zinc blende gallium monophosphide, Pb replacing Ga (Pb_Ga), 1-in-16 replacement; r2SCAN (remark: doubtful: it includes the strain energy of another functional's geometry); energy of substitution: 2.47 eV
MoSi2-type AlAu₂, (001) facet, 17.5 Å slab; EAM (force field); surface energy per unit area: 1.40 J/m²
Nb4As3P (space group Cm), (010) surface, 5.1 Å film; WC; DOS near EF (about ±0.2 eV): 0.794 states/eV per atom
orthorhombic barium monogermanide (space group Cmcm, orthorhombic); LDA; lattice parameter a: 4.940 Å; b: 11.80 Å; length of lattice vector c: 4.174 Å [observed: a = 5.062, b = 11.954, c = 4.301 Å (X-ray diffraction, on the paper's own axes)]